{"formula": "InS", "case": "nanosheet, using the InSe cell parameters", "xc": "PBE0@PBE", "theoretical lowest direct band-gap energy E_dir [eV]": 3.631}
{"formula": "Cd4SeTe3", "sg": "P3m1", "case": "+2% biaxial strain in the (0001) plane, other dimensions held", "xc": "HSE06@PBE", "theoretical lowest direct band-gap energy E_dir [eV]": 0.978}
{"formula": "MgCdZnTe3", "sg": "P3m1, #156", "xc": "HSE06@PBE", "theoretical lowest direct band-gap energy E_dir [eV]": 1.612}
{"formula": "ordered Hf0.75Zr0.25O2", "sg": "Cmmm, #65", "xc": "PBE0@PBE", "theoretical lowest direct band-gap energy E_dir [eV]": 6.179}
{"formula": "Ba2CaAs2", "sg": "Cmc21, #36", "case": "(001) in-plane biaxial strain of +3.6%, no out-of-plane cell relaxation", "xc": "HSE06@PBE", "theoretical lowest direct band-gap energy E_dir [eV]": 1.720}
{"formula": "TiGe", "sg": "F-43m, #216", "xc": "HSE06", "theoretical lowest direct band-gap energy E_dir [eV]": 0.668}
{"formula": "ordered In0.5Ga0.5P0.5As0.5", "sg": "I212121, #24", "xc": "HSEsol", "theoretical lowest direct band-gap energy E_dir [eV]": 0.990}
{"formula": "β-GaSe", "sg": "P63/mmc", "case": "+1% biaxial strain in the (0001) plane", "xc": "LDA", "theoretical lowest direct band-gap energy E_dir [eV]": 0.568, "experiment": "unstrained GaSe (P63/mmc): smallest direct gap = 1.97 eV (powder, diffuse reflectance)"}
{"formula": "ordered Mg0.125Zn0.875S", "sg": "P3m1, #156", "case": "(0001) in-plane biaxial strain of +3%, no out-of-plane cell relaxation", "xc": "HSE06@PBE", "theoretical lowest direct band-gap energy E_dir [eV]": 2.991}
{"formula": "zinc-blende CdS", "sg": "F-43m, #216", "xc": "GW (G0W0@PBE)", "theoretical lowest direct band-gap energy E_dir [eV]": 1.985, "experiment": "band gap = 2.42 eV (sphalerite, 298 K)"}
{"formula": "ordered Cd0.25Zn0.75S0.5Se0.5", "sg": "P3m1, #156", "case": "6 GPa", "xc": "HSE06+D3(BJ)-ATM", "theoretical lowest direct band-gap energy E_dir [eV]": 1.939}
{"formula": "PbBi2Se4", "case": "nanosheet, uniaxially strained in-plane by +3%, normal to a shortest lattice vector, remaining dimensions unchanged", "xc": "HSE06@PBE", "theoretical lowest direct band-gap energy E_dir [eV]": 1.520}
{"formula": "c-BAs", "xc": "GW (G0W0@PBE)", "theoretical lowest direct band-gap energy E_dir [eV]": 4.136, "experiment": "smallest direct gap = 4.12 eV (298 K, ellipsometry)"}
{"formula": "ordered Cs0.75Rb0.25Cl", "sg": "Cmmm, #65", "case": "biaxially strained by +1% in the (001) plane", "xc": "HSE06@PBE", "theoretical lowest direct band-gap energy E_dir [eV]": 6.125}
{"formula": "MgZn5O6", "sg": "Cm", "xc": "HSE06@PBE", "theoretical lowest direct band-gap energy E_dir [eV]": 2.805}
{"formula": "ordered SnSeTe0.25S0.75", "case": "nanosheet, using the Zr4Se4TeS3 cell parameters", "xc": "HSE06", "theoretical lowest direct band-gap energy E_dir [eV]": 1.306}
{"formula": "GeSb2Te4", "case": "nanosheet, uniaxial strain of +2% parallel to the shortest primitive vector, no Poisson relaxation", "xc": "RPBE", "theoretical lowest direct band-gap energy E_dir [eV]": 0.905}
{"formula": "Cd2ZnS2Se", "sg": "I-4m2, #119", "xc": "PBEsol", "theoretical lowest direct band-gap energy E_dir [eV]": 0.918}
{"formula": "ordered Sn0.5Ge0.5O2", "sg": "P2/c, #13", "xc": "B3LYP", "theoretical lowest direct band-gap energy E_dir [eV]": 3.821}
{"formula": "Mg3Zn5O8", "sg": "Pm", "case": "-1% uniaxial strain along [001]", "xc": "HSE06@PBE", "theoretical lowest direct band-gap energy E_dir [eV]": 3.428}
{"formula": "B2 CsF", "xc": "PBE", "theoretical lowest direct band-gap energy E_dir [eV]": 6.147}
{"formula": "ordered Cd0.5Zn0.5Se0.25S0.25Te0.5", "sg": "P3m1, #156", "case": "using the Hg2Zn2SeSTe2 cell parameters", "xc": "optB88-vdW+U", "theoretical lowest direct band-gap energy E_dir [eV]": 0.543}
{"formula": "SiO2", "sg": "I41/amd, #141", "xc": "PBE0", "theoretical lowest direct band-gap energy E_dir [eV]": 9.688, "experiment": "SiO2 (P42/mnm): optical gap = 8.75 eV (single crystal, 290 K, optical absorption threshold)"}
{"formula": "SrLaGaO4", "sg": "I4mm, #107", "case": "using the SrLaAlO4 cell parameters", "xc": "PW91", "theoretical lowest direct band-gap energy E_dir [eV]": 3.547}
{"formula": "ordered Ga0.5Al1.5O3", "sg": "R3, #146", "case": "+3% [0001] uniaxial strain", "xc": "RPBE+D3", "theoretical lowest direct band-gap energy E_dir [eV]": 4.735, "experiment": "Ga0.5Al1.5O3 (alloy, R-3c): band gap = 7.88 eV (film, XPS energy-loss onset)"}
{"formula": "CuCl", "sg": "I41/amd, #141", "case": "+2.4% [100] uniaxial strain", "xc": "HSE06", "theoretical lowest direct band-gap energy E_dir [eV]": 2.804, "experiment": "unstrained CuCl (zincblende, F-43m): band gap = 3.43 eV (direct, Gamma6-Gamma7)"}
{"formula": "Li3ScGa2S6", "case": "nanosheet", "xc": "r2SCAN+rVV10", "theoretical lowest direct band-gap energy E_dir [eV]": 2.939}
{"formula": "BiAlO3", "sg": "R3m, #160", "xc": "HSE06", "theoretical lowest direct band-gap energy E_dir [eV]": 4.136}
{"formula": "B2NP", "sg": "R3m, #160", "case": "biaxially strained by -2.4% in the (0001) plane", "xc": "GFN1-xTB (tight binding)", "theoretical lowest direct band-gap energy E_dir [eV]": 1.731}
{"formula": "RhF3", "sg": "R-3c, #167", "xc": "PBEsol", "theoretical lowest direct band-gap energy E_dir [eV]": 0.840}
{"formula": "ZrPtSe4", "sg": "P2/m, #10", "case": "under uniaxial strain of +3% in the [100] direction, other dimensions fixed", "xc": "PBE0", "theoretical lowest direct band-gap energy E_dir [eV]": 1.560}
{"formula": "NaCl-type SnTe", "xc": "HSE06", "theoretical lowest direct band-gap energy E_dir [eV]": 0.348, "experiment": "band gap = 0.18 eV"}